Computed values

| Compound | Space group | Case | Method | Remark | Result | lab value |
|---|---|---|---|---|---|---|
| FeSe | Fm-3m | at 3 GPa | PBEsol | - | magnetic moment 1.38 μB per atom | - |
| Cd4SSeTe2 | P3m1 | - | r2SCAN | - | volume 31.1 Å³ per atom | - |
| NiCu2Zn | P4/mmm | -1% biaxial strain in the (001) plane | PBEsol | - | volume 11.3 Å³ per atom | unstrained NiCu2Zn (P4/mmm): volume = 12.01 Å³/atom (diffraction) |
| Sr2CdWO6 | Imm2 | - | LAK | doubtful: it includes the strain energy of another functional's geometry | formation energy -2.64 eV per atom | - |
| TaNbNi2Al4 | Cm | +1.5% biaxial strain in the (001) plane | PBEsol | - | density of states within about 0.2 eV of the Fermi level 0.770 states/eV per atom; energy relative to the unstrained cell 2.762 meV/atom; mean in-plane stress, positive in tension 1.994 GPa | - |
| NaMgAs | P6_3/mmc | - | GW (G₀W₀@PBEsol) | - | calculated smallest direct gap 1.112 eV | - |
| Pd2AuAg | Fm-3m | - | RPBE | doubtful | density of states within about 0.2 eV of the Fermi level 0.510 states/eV per atom; mean Fermi velocity 3.614 10⁵ m/s | - |
| PdAuSn8 | C222 | +3.38% shear strain between [001] and [100] | PBE | - | calculated band gap 0.00 eV | - |
| NaMgP | P6_3mc | +1.5% biaxial strain in the (0001) plane | LDA | without LO-TO splitting | highest zone-center phonon 352 cm⁻¹ | - |
| Ta3NbC4 | Cmmm | - | MS2 | - | density of states within about 0.2 eV of the Fermi level 0.318 states/eV per atom | - |
| gallium monophosphide (GaP) | R-3m | +1.5% biaxial strain in the (0001) plane | r2SCAN | - | volume 21.2 Å³ per atom | unstrained GaP (F-43m): volume = 20.24 Å³/atom (diffraction) |
| Ba2Mn2Bi2O | P6_3/mmc | - | r2SCAN | not the ground state | formation energy -1.24 eV per atom | - |
| ordered W0.25Mo0.75O3 | Pm | - | vdW-DF-C09 | - | electron effective mass 0.93 electron masses | - |
| ScMn5Sn2C2 | I4/mmm | +1.5% biaxial strain in the (110) plane | PW91 | - | density of states within about 0.2 eV of the Fermi level 0.773 states/eV per atom; spin polarisation near the Fermi level -34.15 %; largest spin moment on one atom 3.320 μB | - |
| indium(II) telluride (InTe) | C2/m | - | HSE06@PBE | doubtful: the step to a band edge, which was taken from another method's bands, may not hold here | calculated smallest direct gap 0.624 eV | InTe (tetragonal TlSe-type, I4/mcm): band gap = 0.4 eV (77 K, scanning tunnelling spectroscopy) |
| AgCuAl2 | P-3m1 | - | PBEsol | - | lowest optical phonon at the zone centre (negative if imaginary) 119.3 cm⁻¹ | - |
| spinel nickel orthogermanate | - | - | PBE | - | calculated band gap 1.00 eV | - |
| Co3Ni3Cu2 | Pmm2 | +2% biaxial strain in the (100) plane | WC | - | density of states within about 0.2 eV of the Fermi level 1.097 states/eV per atom; spin polarisation near the Fermi level -67.57 %; largest spin moment on one atom 1.711 μB | - |
| CsCoZn3F9 | P-6c2 | - | r2SCAN | - | largest spin moment on one atom 2.770 μB | - |
| InGaPAs | R3m | +1% biaxial strain in the (0001) plane | PBE | - | volume 25.5 Å³ per atom | - |
| CsRb3H2Br2 | I4/mmm | - | PBE | without LO-TO splitting | highest zone-center phonon 373 cm⁻¹ | - |
| barium indium niobate (Ba2InNbO6) | P4/mmm | +1% biaxial strain in the (001) plane | PBEsol | - | lowest optical phonon at the zone centre (negative if imaginary) -243.7 cm⁻¹ | - |
| Pb2ZrSnO6 | Cm | - | PBEsol | - | hole mass (harmonic mean over directions) 0.658 m_e | - |
| ordered ZnIn0.5Al1.5 | Fmm2 | on the lattice of Cu2InAl3 | PBEsol | - | mean distance to the nearest neighbour 2.572 Å; mean distance from the Zn site to its 10 nearest neighbours 2.612 Å | - |
| Ni6GaBi | Pmm2 | +4.5% biaxial strain in the (010) plane, other dimensions held | PBE | - | energy relative to the unstrained cell 48.69 meV/atom; mean in-plane stress, positive in tension 12.32 GPa | - |
| Tl2LiSbI6 | Fm-3m | - | LDA | without LO-TO splitting | highest zone-center phonon 299 cm⁻¹ | - |
| Zr3Si3N8 | Pm | - | PET-MAD-S 1.6 (machine-learned potential) | - | volume 13.6 Å³ per atom | - |
| Si3NbSe8 | Pm-3m | at 4.5 GPa | PBE | - | density of states within about 0.4 eV of the Fermi level 0.548 states/eV per atom | - |
| AgNO2 | Imm2 | +2.4% uniaxial strain along [100] | r²SCAN+D3(BJ) | - | electron effective mass 1.70 electron masses | - |
| Eu2Sc2Pt7Si2 | Pbam | - | PBE+U | - | volume 18.2 Å³ per atom | - |
| rhombohedral Cr2Se3 | R-3 | +1.2% biaxial strain in the (0001) plane | PBE | - | largest spin moment on one atom 2.877 μB; energy relative to the unstrained cell 1.746 meV/atom; mean in-plane stress, positive in tension 1.339 GPa | unstrained Cr2Se3 (R-3): ordered moment = 2.6 μB (for Cr, 6.5 K, quoted from the magnetic structure study of Adachi et al.) |
| YAlO3 | R-3c | - | LDA | - | calculated smallest direct gap 5.078 eV | - |